DFT results

Task: estimate the DFT-r2SCAN result for In2S in R-3m.
Answer: lattice parameter a 3.934 Å, c lattice constant 33.87 Å, density ρ 5.744 g/cm3, avg. NN distance rNN 2.815 Å and average distance from S to its 6 nearest neighbors 2.843 Å
Experiment gives In2S (phase not stated) a density of 5.87 g/cm³.

Q: What does PBEsol+DMFT give for ZrCr2Se in Cmcm (remark: not the ground state)?
A: The maximum long-time d-shell magnetic moment in the paramagnetic phase is 0.347 μ_B, the max. instantaneous d moment is 2.044 μ_B and the mass enhancement m*/m is 1.364.

Task: estimate the DFT-r2SCAN result for TaRu in P4/nmm.
Answer: volume per atom 16.0 Å³/atom
In experiments on TaRu (P4/mmm), the volume is 15.79 Å³/atom (diffraction).

Q: What does PET-MAD-S 1.6 (machine-learned potential) give for ZrTiTe2 in P-6m2 (superlattice with 4/4 periodicity)?
A: The ΔHf is -0.88 eV atom⁻¹.

Task: estimate the DFT-r2SCAN result for MnVFeSi in F-43m (superlattice with 1/1 periodicity) (remark: not the ground state; doubtful).
Answer: computed band-gap energy 0.00 eV

Q: What does HSE12s give for Mg4Ru2CuAg in P4/mmm (1 + 1 superlattice)?
A: The K0 is 101 GPa.

Q: What does DFT-r2SCAN give for ScTiAu2 in Pmm2 (superlattice with 1/1 periodicity)?
A: The density of electronic states g(E) within roughly 0.4 eV on either side of the Fermi level is 0.844 states/eV per atom, the spin polarization near EF is 24.31 % and the maximum local spin moment is 1.280 μ_B.

Q: What does DFT-PBEsol give for YIrAs in I41md?
A: The volume per atom is 19.7 Å³/atom.